- YCuTe2 [Cm]: HSE12 calculated band gap E_g 1.53 eV; vs expt.: YCuTe2 (low-temperature trigonal, P-3m1): band gap = 0.6 eV (ceramic)
- Mg2Y2Au2AgZn [P-4m2, #115]: hybrid DFT (HSE06) calculated band gap E_g 0.00 eV
- ScInAl2N4 [C2/m]: DFT-PBEsol ε_s 31.0
- LaCuSi [I-4m2]: DFT-PBEsol phonon contribution to the basal-plane electrical resistivity at 300 K 86.02 μΩ-cm, c-axis resistivity due to electron-phonon scattering at 300 K 133.2 μΩ-cm, electron-phonon coupling parameter 0.627, electronic mean free path at T = 300 K 2.194 nm
- V2Nb3N5 [P-6m2, #187]: DFT (r2SCAN) DOS near E_F (about ±0.2 eV) 0.125 states/eV per atom
- L12 ZrIr3: PET-OMAD-S (machine-learned potential) compression modulus 263 GPa
- YbAgRuSi2 [F222, #22]: PET-OMat-S (machine-learned potential) maximum phonon frequency at Γ (simulation cell) 464.4 1/cm, ΔE_mix vs. I4/mmm YbRu2Si2 and I4/mmm YbAg2Si2 118.4 meV/atom
- BiAlF6 [R-3]: DFT (LDA) (remark: doubtful) average electron effective mass 0.94 m₀
- AgGa3As2Te2 [P-4m2, #115], at the lattice parameters of AgAl3As2Te2: DFT (r2SCAN) average nearest-neighbour interatomic distance 2.555 angstrom, ⟨d_NN⟩ (Ga site, 4-fold coordination) 2.533 angstrom
- Au2CuSi [P4/mmm]: sX-LDA calculated band gap E_g 0.00 eV
- NaKAuAs [Ama2, #40]: PET-MAD-S 1.6 (machine-learned potential) volume per atom 26.4 Å³/atom
- Sn2O3 [C2/m], +2% biaxial strain in the (001) plane: MACE-MPA-0+D3(BJ) (machine-learned potential) (remark: without LO-TO splitting) highest-frequency Γ mode without LO–TO splitting 576 1/cm
- ZrTi2AgN [P4/mmm, #123]: DFT (r2SCAN) formation energy from the elements -0.85 eV atom⁻¹
- Ag2CuGeTe4 [I-42m, #121]: DFT-PBEsol DOS near E_F (about ±0.2 eV) 0.450 states/eV per atom, G_H 13.81 GPa, E_VRH 38.14 GPa, C11 61.92 GPa, C12 45.30 GPa, C13 49.50 GPa
- GdIr3Pt2 [P6/mmm, #191]: hybrid DFT (HSE06) C13 146.4 GPa, C33 479.0 GPa, C44 114.5 GPa, maximum site-projected spin moment 7.072 μ_B, Poisson's ratio (Hill) 0.303, v_L (polycrystal) 4.641 km/s
- ZnHg4S4Te [I-4]: mBEEF volume per atom 26.3 Å³/atom
- Mg2Zn4Se3S2Te [P1, #1]: hybrid DFT (HSE06) volume per atom 24.0 Å³/atom
- Hf2Nb2In [I4/mmm, #139]: DFT-PBEsol volume per atom 19.7 Å³/atom
- Ga3InS6 [R3]: WC average electron effective mass 0.07 m₀
- Sc9HfZr2 [Immm]: BEEF-vdW formation energy from the elements 0.05 eV atom⁻¹
- B1 zinc(II) oxide: DFT-PBEsol calculated band gap E_g 0.81 eV; vs expt.: ZnO (P63mc): band gap = 3.2 eV (bulk)
- Sn3Se2Te [C2/c]: TASK (remark: doubtful: the gap is so narrow that the bands may be inverted) hole effective mass (harmonic mean over directions) 0.049 m₀
- chalcopyrite BeSiAs2 [I-42d, #122]: DFT (r2SCAN) G_H 63.74 GPa, E_VRH 152.7 GPa, C11 146.8 GPa, C12 52.09 GPa, C13 52.67 GPa, C33 149.4 GPa
- Pb2Sn2SeTe3 [R-3m, #166]: DFT-PBEsol (remark: without LO-TO splitting) highest-frequency Γ mode without LO–TO splitting 133 1/cm